compound; symmetry; system; theory; remark; result; observed
K3MoF6; Fm-3m; at 15 GPa; rSCAN; -; magnetic moment 0.30 μ_B/atom; -
cubic SrSnO3; Pm-3m; -; WC; -; calculated energy gap 1.26 eV; SrSnO3 (Pnma): band gap 4.1 eV
GaBNAs; Pmm2; -; DFT (LDA); -; ΔH_f -0.31 eV per atom; -
GeO2; C2/c; -; DFT (PBEsol); doubtful; reciprocal of the direction-averaged inverse hole effective mass 5.372 m0; -
ScBN2; P4/mmm; -; DFT (PBE); -; "density of states N(E) averaged over approximately E_F ± 0.2 eV 0.174 states/eV per atom; Fermi velocity averaged over the Fermi surface 4.595 10⁵ m/s; Voigt–Reuss–Hill shear modulus 122.8 GPa; VRH Young's modulus 306.0 GPa; C11 430.1 GPa; C12 41.94 GPa"; -
tetragonal PtS; -; -; MACE-MPA-0 (machine-learned potential); -; ΔH_f -0.43 eV per atom; formation enthalpy -81.6 kJ/mol (cooperite)
La2ScAlSe6; P4/mmm; -; SevenNet-l3i5+D3(BJ) (machine-learned potential); -; V/N 24.5 Å^3/atom; -
GeSi5C6; P31m; (10-10)-plane biaxial strain: +1%; PET-OMat-S (machine-learned potential); -; V/N 11.0 Å^3/atom; -
CdIn2SnO6; P-3m1; -; MACE-MPA-0+D3(BJ) (machine-learned potential); -; "Voigt–Reuss–Hill shear modulus 31.45 GPa; VRH Young's modulus 88.07 GPa; C11 181.4 GPa; C12 123.5 GPa; C13 124.9 GPa; C33 220.0 GPa"; -
wurtzite ZnS; P63mc; -; HSE03; -; calculated energy gap 3.31 eV; band gap 3.89 eV (2H)
CuCo7; P4/mmm; -; DFT (r2SCAN); -; "density of states N(E) averaged over approximately E_F ± 0.2 eV 0.682 states/eV per atom; spin polarization near E_F -63.12 %; largest single-site spin moment (m_max) 1.884 Bohr magnetons"; -
Zn5STe4; R3m; -; DFT (PBE); -; ΔH_f -0.49 eV per atom; -